rock-salt TaC, at 8 GPa; DFT (PBEsol); cell volume per atom 11 Å³ per atom; vs expt.: TaC (Fm-3m) at ambient pressure: volume = 11.04 Å³/atom (diffraction)
TiSi₃C₄ (P4̄m2, #115); DFT (PBEsol); hole eff. mass (directional harmonic avg.) 0.655 m₀; VRH shear modulus G 94.50 GPa; isotropic Young's modulus in the Voigt–Reuss–Hill (VRH) scheme 245.8 GPa; c11 431.3 GPa; c12 42.93 GPa
hexagonal NiSe (P63/mmc); DFT (PBEsol); θD^el 272.8 K
Au2PdIn (P3m1); PET-OMAD-S (machine-learned potential); min. optical phonon freq. at Γ (imag. as negative) 60.45 cm^-1
w-InN; PBEsol on HSE06 bands + SOC; μh (⊥ c, 300 K) 56.84 cm2/V·s; hole mobility along the c axis at room temperature 41.41 cm2/V·s; mean μp within the strained plane at room temperature 56.84 cm2/V·s; 300 K hole mobility in the direction normal to the strained plane 41.41 cm2/V·s; vs expt.: hole mobility = 30 cm²/(V s) (wurtzite, 300 K)
Zn₂SrSb₂ (P3̄m1, #164), +1.5% biaxial strain in the (0001) plane; DFT (PBE); cell volume per atom 28 Å³ per atom; vs expt.: unstrained Zn2SrSb2 (P-3m1): volume = 27.06 Å³/atom (diffraction)
MgGeN₂ (R3m, #160), +1.5% biaxial strain in the (0001) plane; DFT (PBEsol); B0 125 GPa
omega-phase Ti; DFT (PBEsol); ρ(300 K) 51 μΩ-cm; vs expt.: Ti (P63/mmc): resistivity = 42 μΩ cm (bulk)
Be₂CaAs₂ (P3̄m1, #164); WC; cell volume per atom 17 Å³ per atom
Cd₂SeS (Cm, #8); PET-OMAD-S (machine-learned potential); cell volume per atom 26 Å³ per atom
cubic V₃Si, at 9 GPa; DFT (PBEsol); calculated band gap Eg 0.0 eV; vs expt.: V3Si (Pm-3n) at ambient pressure: band gap = 0 eV (a metal, no gap)
TiRh3 (Pm-3m), on the lattice of HfRh3; BLYP; density of states N(E) averaged over approximately EF ± 0.2 eV 0.995 states/eV per atom; ⟨vF⟩ 3.839 10⁵ m/s
ZnAl2S4 (Fd-3m); DFT-LDA; me* 0.40 m₀
Ir₃Hf (Pm3̄m, #221); revPBE; cell volume per atom 16 Å³ per atom; vs expt.: volume = 15.13 Å³/atom (diffraction)
Al₅NbTaTi (P4/mmm, #123); PET-OMAD-S (machine-learned potential) (remark: without LO-TO splitting); top zone-centre optical mode 321 cm^-1
ScGaN2 (R-3m), at 8 GPa; DFT (PBEsol); cell volume per atom 10 Å³ per atom
BaCu2S2 (I4/mmm), +1.5% biaxial strain in the (001) plane; DFT (PBE); strain energy 2.911 meV atom⁻¹; mean biaxial stress (tension positive) 1.625 GPa
GaInBAs₃ (Imm2, #44); DFT (PBEsol); B0 77 GPa
anatase HfO₂; DFT (PBEsol); calculated density 8.467 g/cm3; average nearest-neighbor distance 2.048 Å; lattice constant a 3.973 Å; lattice parameter c 10.46 Å; average of the 6 shortest interatomic distances from the Hf site 2.071 Å; vs expt.: HfO2 (phase not stated): density = 10.2 g/cm³
TiSiC2 (P-4m2), on the lattice of GeSiC2; DFT (PBEsol); me* 0.51 m₀
NaGe₂ (P3̄m1, #164), on the lattice of SrGe2; DFT (PBEsol); density of states N(E) averaged over approximately EF ± 0.2 eV 0.463 states/eV per atom; ⟨vF⟩ 5.122 10⁵ m/s
AlAgRuTa (I4̄m2, #119); PET-OMat-S (machine-learned potential); cell volume per atom 16 Å³ per atom
Cu₂TaTi (P4/mmm, #123), on the lattice of TiTaRu2; DFT-LDA; magnetic moment per atom 0.0 Bohr magnetons per atom
rock-salt RbI (Fm3̄m, #225); rSCAN; Poisson's ratio νH in the Hill approximation 0.278; aggregate compressional wave velocity VP 2.276 km s⁻¹; speed of sound (shear waves, polycrystal) 1.263 km s⁻¹; θD^el 113.2 K; vs expt.: Poisson's ratio = 0.303 (rock salt, 298 K, Hill average of measured single-crystal constants, ultrasonic pulse), longitudinal speed of sound = 2.245 km/s (298 K), transverse speed of sound = 1.2 km/s (at 298 K), Debye temperature = 115 K (NaCl type)